DFT results

Task: estimate the r²SCAN+rVV10 result for B1 thorium monocarbide.
Answer: lattice constant a 5.348 Å
Experiment gives ThC (Fm-3m) a = 5.34 Å (fcc).

Q: What does LAK give for MnP-type platinum monogermanide?
A: The formation energy is -0.4 eV/atom.
Measurements on it find a formation enthalpy of -0.4705 eV/atom (direct synthesis calorimetry).

Task: estimate the r²SCAN+D4 result for hexagonal close-packed zirconium.
Answer: longitudinal speed of sound 4.83 km/s, transverse speed of sound 2.52 km/s and Debye temperature 293 K
As measured, it has a longitudinal speed of sound of 4.65 km/s (polycrystal, 293 K), a transverse speed of sound of 2250 m/s (hexagonal, 298 K) and a Debye temperature of 290 K (compiled low-temperature limit).

Q: What does r²SCAN+rVV10 give for P2S6Sn (#146)?
A: The cohesive energy is 3.60 eV per atom.

Q: What does PBE0 give for iron phosphorus trisulfide (FePS3) (#12)?
A: The formation energy is -0.6 eV/atom.

Q: What does vdW-DF2 give for Be3Al2Si6O18 (P6/mcc)?
A: The volume is 12 Å³/atom.
In experiments on it, the volume is 11.63 Å³/atom (diffraction).

Q: What does PBE+D3, Reuss's bound, as under hydrostatic pressure give for monoclinic CaO5Si2?
A: The bulk modulus is 162 GPa.
When CaO5Si2 (C2/c) is measured, the bulk modulus is 178.2 GPa (titanite structure, A2/a, isothermal, high-pressure phase, K' fixed at 4, high-pressure X-ray diffraction).

Task: estimate the r2SCAN result for hexagonal GeMn3.
Answer: cohesive energy 3.51 eV per atom

Q: What does r²SCAN+rVV10 give for t-tellurium?
A: The lattice constant a is 4.466 Å and the lattice constant c is 5.949 Å.
In experiments on it, a = 4.457, c = 5.927 Å (A8, hexagonal, 298 K).

Task: estimate the SCAN result for α-cesium chloride (#221).
Answer: isotropic shear modulus 12.7 GPa, isotropic Young's modulus 32.0 GPa, isotropic Poisson's ratio 0.257, elastic constant C11 44.0 GPa, elastic constant C12 10.9 GPa and elastic constant C13 10.9 GPa
In experiments on it, the shear modulus is 10 GPa, the Young's modulus is 25.17 GPa (CsCl structure, polycrystal, 298 K, Voigt-Reuss-Hill average of single-crystal constants, from single-crystal elastic constants), the Poisson's ratio is 0.264 (isotropic value compiled from measured elastic data), the C11 is 36.64 GPa (single crystal, 298 K) and the C12 is 8.848 GPa (300 K).

Task: estimate the r2SCAN result for Au2Lu (#139).
Answer: lattice constant a 3.655 Å and lattice constant c 8.914 Å
In the lab, it shows a = 3.623, c = 8.875 Å (MoSi2 type).

Task: estimate the MACE-MPA-0 (a learned potential that was trained on PBE), at its own relaxed structure and not DFT's result for Au2Nb (#191).
Answer: formation energy -0.1 eV/atom

Q: What does PBE+D3 give for rock salt calcium telluride?
A: The isotropic shear modulus is 26.5 GPa, the isotropic Young's modulus is 65.4 GPa, the isotropic Poisson's ratio is 0.236, the elastic constant C11 is 99.3 GPa, the elastic constant C12 is 12.3 GPa and the elastic constant C13 is 12.3 GPa.

Task: estimate the r2SCAN result for Al2Fe3Si4 (#63).
Answer: lattice constant a 3.622 Å, lattice constant b 12.118 Å and lattice constant c 9.974 Å
Measurements on it find a = 3.669, b = 12.385, c = 10.147 Å (293 K, diffraction, on the paper's own axes).

Q: What does rev-vdW-DF2 give for KO10V4 (#63)?
A: The lattice constant a is 3.663 Å, the lattice constant b is 11.471 Å and the lattice constant c is 18.952 Å.
Measurements on it find a = 3.678, b = 11.612, c = 18.633 Å (diffraction, on the paper's own axes).

Task: estimate the r²SCAN0 result for trimanganese tetroxide (Mn3O4) (#141).
Answer: spin moment of Mn 4.09 μB
As measured, it has an ordered moment of 4.2 μB (give or take 0.1, for Mn²⁺ on the tetrahedral site, the largest, at 10 K, by neutron diffraction, on a powder of the natural mineral).

Task: estimate the G₀W₀@HSE06 result for beta-BiKSe2 (on the r2SCAN+rVV10 structure).
Answer: calculated band gap 2.1 eV
In the lab, BiKSe2 (R-3m) shows a band gap of 1.09 eV (powder, diffuse reflectance).

Task: estimate the r2SCAN result for thallium bismuth sulfide (TlBiS2) (#166).
Answer: lattice constant a 4.122 Å and lattice constant c 22.270 Å
Experiment gives it a = 4.15 Å (rhombohedral, hexagonal axes).

Task: estimate the r2SCAN result for Rh (Fm-3m).
Answer: isotropic Young's modulus 408 GPa, isotropic Poisson's ratio 0.259, elastic constant C11 445 GPa, elastic constant C12 200 GPa, elastic constant C13 200 GPa and elastic constant C33 445 GPa
When Rh (Fm-3m) is measured, the Young's modulus is 372 GPa (298 K), the Poisson's ratio is 0.26 (fcc, 298 K, annealed), the C11 is 413 GPa (fcc, 300 K) and the C12 is 194 GPa (single crystal).

Q: What does HSE06 give for AgK2S4V (#70)?
A: The calculated least direct gap is 2.48 eV.

Q: What does HSE06 give for B2 IrSc?
A: The lattice constant a is 3.206 Å.
Experiment gives it a = 3.206 Å.

Q: What does r²SCAN+D4 give for spinel manganese thiochromite?
A: The spin moment of Mn is 4.11 μB and the spin moment of Cr is 2.77 μB.
Experiment gives it an ordered moment of 4.7 μB (powder, for Mn, 4.2 K, neutron diffraction) and an ordered moment of 3 μB (powder, for Cr, 4.2 K, neutron diffraction).

Q: What does r2SCAN give for calciotantite (CaO11Ta4)?
A: The lattice constant c is 12.292 Å.
As measured, it has a = 6.23, c = 12.22 Å (calciotantite).

Q: What does RPBE give for cobalt phosphorus trisulfide (CoPS3) (#12) (remark: it relaxed far from the starting structure)?
A: The spin moment of Co is 0.93 μB.
When it is measured, the ordered moment is 3.4 μB (monoclinic layered van der Waals, for Co, neutron diffraction).

Q: What does PBEsol give for bcc molybdenum?
A: The bulk modulus is 282 GPa.
In the lab, it shows a bulk modulus of 264 GPa (bcc).

Task: estimate the r²SCAN0 result for scheelite lithium yttrium fluoride.
Answer: calculated least direct gap 11.67 eV
As measured, it has a band gap of 10.5 eV.

Q: What does OFR2 give for rutile-type manganese difluoride?
A: The volume is 13 Å³/atom.
When it is measured, the volume is 13.11 Å³/atom (diffraction).

Q: What does PBEsol give for rhodochrosite (manganese(II) carbonate) (#167)?
A: The calculated least direct gap is 2.13 eV.

Task: estimate the r²SCAN+D4 result for AuBe5-type Ni5Zr (#216).
Answer: lattice constant a 6.631 Å
When Ni5Zr (F-43m) is measured, a = 6.707 Å (AuBe5 type, powder).

Task: estimate the BLYP result for Ca3WO6 (P21/c).
Answer: calculated least direct gap 3.33 eV

Q: What does r2SCAN give for AlC3Ta4 MAX phase?
A: The formation energy is -0.7 eV/atom.

Q: What does rVV10 give for O'3-sodium nickelate?
A: The spin moment of Ni is 0.72 μB.
Experimentally, it has an ordered moment of 1 μB (monoclinic Jahn-Teller distorted layered structure, powder, for Ni, neutron diffraction).